compound	space group	system	method	remark	result	experimental value
AlB5N4P2	P-6m2	-	rVV10	-	orientationally averaged effective hole mass (harmonic average) 0.320 m0	-
monoclinic Cu2AgS2O10	C2/m, #12	-	optPBE-vdW	-	R(589 nm) 10.68 %; real part of the complex refractive index at 589 nm 1.071; 589 nm extinction coefficient 0.712; real part of the complex refractive index at 193 nm 1.982; 193 nm extinction coefficient 0.165	-
tetragonal AuSr2LiO4	P4/mmm, #123	-	vdW-DF2	-	ΔEf -2.23 eV/atom	-
hexagonal CrMoTa2N4	P-6m2, #187	-	PBEsol	-	B0 356 GPa	-
trigonal RhIrBaO6	P312, #149	at 4 gigapascals	HSE06	doubtful	calculated band-gap energy 0.27 eV	-
Ni7Cu2	P-62m	-	PBEsol	-	N(E) within ~0.2 eV of EF 1.625 states/eV per atom; near-EF spin polarization -75.80 %; G_Hill 64.99 GPa; polycrystalline Young's modulus (Hill) 176.8 GPa; C11 335.2 GPa; C12 178.8 GPa	-
tetragonal PbCsBr3	P4/mbm, #127	uniaxially strained by -3% along [001]	PBEsol	-	orientationally averaged effective hole mass (harmonic average) 0.168 m0; energy difference ΔE with respect to the unstrained lattice 5.598 meV/atom; uniaxial tensile stress (negative in compression) -1.570 GPa	unstrained PbCsBr3 (Pnma): hole mass 0.24 m_e (single crystal, angle-resolved photoelectron spectroscopy)
tetragonal CoNiMo2	P4/mmm, #123	-	BLYP	doubtful	N(E) within ~0.2 eV of EF 0.918 states/eV per atom; Fermi velocity averaged over the Fermi surface 3.263 10⁵ m/s	-
orthorhombic SnCdMg2Se4	Pmm2, #25	-	HSE06	-	N(E) within ~0.4 eV of EF 0.055 states/eV per atom	-
Al2TeS4	C2/m	-	HSE06+D3	-	calculated band-gap energy 2.50 eV	-
LaCoAl6	P4/mmm	-	PET-OMat-S (machine-learned potential)	-	G_Hill 53.13 GPa; polycrystalline Young's modulus (Hill) 131.3 GPa; C11 148.2 GPa; C12 43.37 GPa; C13 54.32 GPa; C33 145.5 GPa	-
monoclinic Ag5LaSe4	C2/m, #12	biaxially strained by -0.8% in the (100) plane	HSE06	-	calculated band-gap energy 0.52 eV	-
monoclinic C2H8MnN2O4Te2	P2_1/c, #14	at 8 gigapascals	rVV10	-	atomic volume 10.8 Å³ per atom	-
tetragonal Zn2PdLiTi8	I4/mmm, #139	-	HSE06	doubtful: it includes the strain energy of another functional's geometry	ΔEf -0.19 eV/atom	-
tetragonal Pd2CoMnGe8	I4mm, #107	-	MACE-MPA-0 (machine-learned potential)	not the ground state	ΔEf 0.04 eV/atom	-
cubic Cu4IrMo	F-43m, #216	-	PBEsol	-	N(E) within ~0.2 eV of EF 0.756 states/eV per atom; G_Hill 96.70 GPa; polycrystalline Young's modulus (Hill) 255.6 GPa; C11 384.2 GPa; C12 166.4 GPa; C44 89.34 GPa	-
Sr2Ag2SeTeF2	Cmm2	-	rev-vdW-DF2	doubtful: it includes the strain energy of another functional's geometry	energy difference ΔE with respect to the P4mm ordered configuration 0.665 meV/atom	-
Mg2La3AlO8	Amm2	-	r²SCAN	doubtful	orientationally averaged effective hole mass (harmonic average) 2.086 m0	-
trigonal Ho2CN2O2	P-3m1, #164	at 20 gigapascals	PBEsol+SOC	-	highest spin moment of any atom 3.735 μB; maximum magnitude of the site-projected orbital moment 3.405 μB	-
pyrochlore Sc2Si2O7	Fd-3m	-	r²SCAN	-	density 4.261 g/cm3; average nearest-neighbour interatomic distance 1.845 angstrom; cell parameter a 9.301 angstrom; mean Si-site bond distance (CN = 6) 1.781 angstrom	density 4.28 g/cm³ (pyrochlore), a = 9.287 Å (powder, X-ray diffraction)
cubic BaSiO3	Pm-3m, #221	at the lattice parameters of SrSiO3	r²SCAN	-	calculated direct gap Eg,dir 3.586 eV	-
orthorhombic LaBaNO	Pca2_1, #29	-	PBEsol	-	electron effective mass m* 0.42 m0	-
rhombohedral Hg2Cd5Se7	R3m, #160	-	Stillinger-Weber (force field)	-	lowest zone-centre optic mode frequency (negative when imaginary) 25.43 cm⁻¹	-
SrSbAsO6	P312	+3% shear strain between [1-100] and [0001]	HSE06	-	strong optical absorption onset E_onset at 10 μm⁻¹ 5.900 eV; R(589 nm) 7.962 %; real part of the complex refractive index at 589 nm 1.786; 589 nm extinction coefficient 0.000; real part of the complex refractive index at 193 nm 2.150; 193 nm extinction coefficient 0.306	-